Simulation summary

Formula, Space group, Case, measured, Theory, Remark, Result
3R-tungsten disulfide, -, -1.2% (0001) biaxial strain, -, rev-vdW-DF2, -, elastic strain energy 5.172 meV per atom; half-trace of the in-plane stress tensor (compression negative) -3.630 GPa
ordered Cd0.5Zn0.5S, P3m1, -1% (0001) biaxial strain, -, DD-PBE0, -, calculated band gap 2.49 eV
MnAl, Pm-3m, "+2% biaxial strain in the (111) plane, other dimensions held", -, DFT (PBEsol), -, min. optical phonon freq. at Γ (imag. as negative) 317.0 cm-1
K2TeBr4I2, I4/m, +3% (001) biaxial strain, -, mTASK, -, calculated minimum direct band gap 2.919 eV
B2 PdCu, Pm-3m, -1% biaxial strain in the (111) plane, "unstrained PdCu (Pm-3m): band gap = 0 eV (metallic, no gap)", HISS, -, calculated band gap 0.00 eV
ordered Au5Sn0.5Ge0.5, P-1, -, -, HSE12, -, atomic volume 18.0 Å3/atom
CuAg, P-3m1, -, CuAg (amorphous): density = 9.75 g/cm³ (metallic glass), DFT (r2SCAN), -, calculated density 9.748 g/cm^3; avg. NN distance r_NN 2.605 Å; lattice constant a 2.766 Å; unit-cell parameter c 8.816 Å; Cu-site bond length averaged over the 12 nearest neighbours 2.685 Å
LuScAsTe, R3m, -, -, DFT (r2SCAN), -, bulk resistivity at room temperature 45.0 μΩ·cm
YbCo2, Fd-3m, +3% biaxial strain in the (001) plane, -, DFT (PBEsol), doubtful; without LO-TO splitting, top zone-centre optical mode 260 cm-1
K5H4Cl, Immm, -, -, SOGGA, -, min. optical phonon freq. at Γ (imag. as negative) 44.90 cm-1; one-third of the trace of the high-frequency dielectric tensor 2.746; n_∞ (orientational average) 1.657
Mg4Al, Immm, -, -, DFT (r2SCAN), -, min. optical phonon freq. at Γ (imag. as negative) 99.10 cm-1
InGaAlAs3, Cc, -, -, DFT (r2SCAN), -, As-site bond length averaged over the 4 nearest neighbours 2.519 Å
ordered Ge0.375Si0.625, P-43m, -, -, MS2, doubtful: it includes the strain energy of another functional's geometry, heat of formation 0.03 eV/atom
ordered In0.8Ga0.2P0.2As0.8, Imm2, -, -, hybrid DFT (HSE06), -, calculated minimum direct band gap 0.596 eV; hole conductivity effective mass (directional harmonic mean) 0.096 m0
TiSnPtS6, R3, -1.2% (0001) biaxial strain, -, SevenNet-0+D3(BJ) (machine-learned potential), doubtful: it relaxed to a cell whose proportions differ from the given one's by over 8%, atomic volume 18.8 Å3/atom
TiRuAuSn, I-4m2, -, -, DFT (LDA), -, atomic volume 15.9 Å3/atom
LuTiN2, R-3m, -, -, hybrid DFT (HSE06), -, density of states within about 0.2 eV of the Fermi energy 0.256 states/eV per atom; mean Fermi velocity ⟨v_F⟩ 7.120 10⁵ m/s
Sr2AgAuPd2Si4, C222, -, -, HSEsol, -, calculated band gap 0.00 eV
Ba6Se3Te2S, C2/m, -, -, DFT (r2SCAN), doubtful, conduction-band effective mass 0.42 m0
LaBiO4, C2/c, -, -, MACE-MPA-0+D3(BJ) (machine-learned potential), -, Hill shear modulus 49.76 GPa; polycrystalline Young's modulus (Hill) 130.5 GPa; polycrystalline Poisson's ratio ν (Hill average) 0.311; longitudinal sound velocity v_l (polycrystalline) 4.872 km/s; aggregate shear-wave velocity V_S 2.552 km/s; Debye temperature from elastic wave velocities 345.2 K
Sr2Cu, I4/mmm, same cell size and shape as Sr2Au, -, DFT (PBEsol), doubtful, density of states within about 0.2 eV of the Fermi energy 0.980 states/eV per atom; mean Fermi velocity ⟨v_F⟩ 3.893 10⁵ m/s
CuGeAsTe, R3m, -, -, DFT (r2SCAN), without LO-TO splitting, top zone-centre optical mode 246 cm-1
InTlBi2, I-42d, -, -, DFT (r2SCAN), without LO-TO splitting, top zone-centre optical mode 139 cm-1
LaFeSi3, I4mm, -, -, hybrid DFT (HSE06), -, bulk modulus K 123 GPa